Calculated properties

a CuAl2-type Zr2Ni(112) slab (nonmagnetic calculation) was studied in r2SCAN, where its surface energy equals 1.9 J/m². YBiO3 (space group R3c, No. 161) was studied in r2SCAN, where its density equals 7.23 g/cm³, its energy above competing phases equals 65 meV/atom and its cohesive energy equals 5.52 eV/atom. Within r2SCAN, SrNb4O6 (space group P4/mmm, No. 123) is found to have a root-mean-square Fermi velocity of 4.73 10⁵ m/s. Within r2SCAN, from the optical spectrum, Fe4Co5 (space group I4/mmm) is found to have a plasma energy of the free electrons of 6.96 eV. Within r2SCAN+rVV10, Ta6Nb3Te2S3 (space group P21/m, No. 11) is found to have a width of the hyperbolic range of photon energy of 0.00 eV, a chroma C* of 3, a lightness L* of 77, a redness a* of 1, a yellowness b* of 2.7 and a least plasma energy over polarisations of 1.54 eV. Measurements on Ag2CrO4 (Pnma) find a band gap of 1.8 eV (295 K, optical absorption edge). Ag2CrO4 (space group Pnma, No. 62) was studied in HSE06, where its theoretical least direct gap equals 2.49 eV and its theoretical band gap with spin-orbit coupling equals 2.36 eV. WMo2MnB4 (space group Amm2, No. 38) was studied in r2SCAN, where its volume equals 10 Å³ per atom. Within strained cells' levels (r2SCAN, without spin-orbit coupling), BaSiP2 (space group C2/c, No. 15) is found to have a holes' deformation potential of 1.9 eV.